First-principles data

LiBGeO$_4$ (space group #82), (110) in-plane biaxial strain of +1% / DFT (PBEsol) (remark: without LO-TO splitting) / highest optical phonon frequency at Γ: 917 1/cm
Ti$_3$Co$_2$Ga$_3$ (space group #189) / r2SCAN meta-GGA / formation enthalpy: -0.48 eV per atom
TiBi (space group #221) / DFT-LDA (remark: doubtful: it includes the strain energy of another functional's geometry) / formation enthalpy: -0.04 eV per atom
gupeiite (Fe$_3$Si), uniaxially strained by -4.5% along [111] / HSE06 hybrid DFT (remark: doubtful) / V/N: 11.8 A^3/atom [experiment: unstrained Fe3Si (Fm-3m): volume 11.34 Å³/atom (diffraction)]
Mn$_3$Fe$_7$Pt$_2$Pd$_2$ (space group #99) / SevenNet-l3i5 (machine-learned potential) (remark: not the ground state) / V/N: 12.5 A^3/atom
MgZrPt$_4$Ga$_2$ (space group #38), (001) in-plane biaxial strain of +3% / r2SCAN+rVV10 / density of states within about 0.2 eV of the Fermi energy: 0.351 states/eV per atom
ZrCoNiZn (space group #22), (110) in-plane biaxial strain of -1.5% / PET-OMat-S (machine-learned potential) (remark: doubtful: it relaxed to a cell whose proportions differ from the given one's by over 8%) / E(ε) − E(0): 1.041 meV per atom / average in-plane stress (tensile positive): -0.641 GPa
Pb$_4$Cd$_2$O$_4$BrCl$_3$ (space group #1), +1.5% biaxial (010) strain at constant perpendicular cell length / DFT-LDA / hole conductivity effective mass (directional harmonic mean): 1.404 m_e